Simulation summary

At the r²SCAN and r²SCAN+rVV10 level, AgInTeSe (space group I212121) shows an εs of 11.9.
According to r2SCAN, Li4Zn(NH2)6 (space group C222_1, No. 20) has an εs of 5.0.
According to r²SCAN and r²SCAN+rVV10, Sr2HfS4 (space group Pbam) has an εs of 39.7.
According to r²SCAN+U and HSE06, Ba5Mn3O12F (space group P63/m) has an εs of 11.5.
At the r2SCAN level, BaScS2F (space group P4/mmm, No. 123) shows an εs of 23.0.
At the r2SCAN level, SrAlSi5O2N7 (space group P1, No. 1) shows an εs of 12.0.
At the r2SCAN level, La2PtO4 (space group Cmce, No. 64) shows an εs of 17.6.
According to r2SCAN, Mg3Al2N4 (space group C2/c, No. 15) has an εs of 15.2.
According to r2SCAN, HfTiO4 (hafnium titanate) (space group I4_1/a, No. 88) has an εs of 28.2. In experiments on HfTiO4 (alloy, Pbcn), the static permittivity is 33 (293 K, dielectric measurement at 1 kHz).
At the r²SCAN+U and HSE06 level, NiP2TeO8 (space group P-1, No. 2) shows an εs of 8.2.
At the r2SCAN level, ScF3 (scandium fluoride) (space group P6/mmm, No. 191) shows an εs of 6.6.
At the r2SCAN level, PtSi3P2 (space group P1, No. 1) shows an εs of 18.2.
At the r²SCAN and r²SCAN+rVV10 level, K2NaGaP2 (space group Ibam, No. 72) shows an εs of 10.8.
At the r²SCAN and r²SCAN+rVV10 level, FeSn2(CN)6 (space group P-3) shows an εs of 8.4.
According to r2SCAN, BiCuO3 (space group Pnma, No. 62) has an εs of 16.2.
At the r²SCAN and r²SCAN+rVV10 level, Ag2GeTe2Se (space group Cmc2_1, No. 36) shows an εs of 15.9.
According to r²SCAN+U and HSE06, LaFeIrO6 (space group P312, No. 149) has an εs of 30.2.
According to r²SCAN and r²SCAN+rVV10, RbLiCl2 (space group Cmcm, No. 63) has an εs of 7.7.
According to r2SCAN, GaBF4 (space group Pnma) has an εs of 18.6.
At the r2SCAN level, YZnSbO (space group P4/nmm) shows an εs of 26.7.
According to r²SCAN and r²SCAN+rVV10, BaAgAs (space group P-6m2, No. 187) has an εs of 21.7.
According to r2SCAN, K2B12H12 (potassium dodecahydro-closo-dodecaborate) (space group Fm-3, No. 202) has an εs of 4.4.
According to r²SCAN+U and HSE06, Ca2NbWO6 (space group P2_1/c, No. 14) has an εs of 23.0.
At the r2SCAN level, Sc2TiO5 (space group Pnma, No. 62) shows an εs of 31.3.
At the r²SCAN and HSE06 level, Mg2InCr3S8 (space group R-3m) shows an εs of 10.1.
According to r²SCAN and r²SCAN+rVV10, GeSb4Te6S (space group P-3m1, No. 164) has an εs of 339.0.
At the r2SCAN level, keatite (SiO2) (space group P43212) shows an εs of 4.3. Experimentally, SiO2 (amorphous, silica glass) has a static permittivity of 3.8 (298 K).
At the r2SCAN level, Ba5Re3O15Br (space group P6_3cm, No. 185) shows an εs of 11.1.
At the r²SCAN and r²SCAN+rVV10 level, Li3(TeO3)(OH) (space group P2_1/m, No. 11) shows an εs of 5.9.
According to r²SCAN and HSE06, elpasolite Cs2KCuF6 has an εs of 6.3.
According to r²SCAN+U and HSE06, CoMoO3(SeO3)·H2O (space group P-1, No. 2) has an εs of 9.9.
At the r2SCAN level, Ca2ZnF6 (space group P2_1/c, No. 14) shows an εs of 7.1.